* w-BN (space group P63mc), at 8 GPa: DFT-LDA cell volume per atom 6 Å³ per atom [experimental value: BN (F-43m) at ambient pressure: volume 5.91 Å³/atom (diffraction)]
* Cd4MnSe5 (space group R3m), at p = 1 GPa: GGA-PBEsol magnetic moment 0.5 Bohr magnetons per atom